First-principles data

Mg2Si [Fm-3m]
functional: PET-OMat-S (machine-learned potential)
volume per atom: 22 Å^3/atom
experimental value: volume = 21.22 Å³/atom (diffraction)

Ti2MnFe [P4/mmm, #123]
functional: GGA-PBE
elastic stiffness c12: 107.0 GPa
elastic stiffness c13: 98.12 GPa
elastic stiffness c33: 341.9 GPa
elastic stiffness c44: 66.25 GPa
maximum spin magnetic moment on a single atom: 0.745 μB
polycrystalline Poisson's ratio ν (Hill average): 0.299

HfTiN2 [P4/mmm], on the lattice of HfZrN2
functional: GGA-PBEsol
Debye temperature from elastic wave velocities: 568.5 K

rock-salt VC, (001)-plane biaxial strain: -1.6%
functional: GGA-PBE
electronic density of states near the Fermi level (within about 0.2 eV): 0.553 states/eV per atom
Fermi velocity averaged over the Fermi surface: 4.723 10⁵ m/s
elastic strain energy: 10.71 meV per atom
mean in-plane stress (negative in compression): -12.63 GPa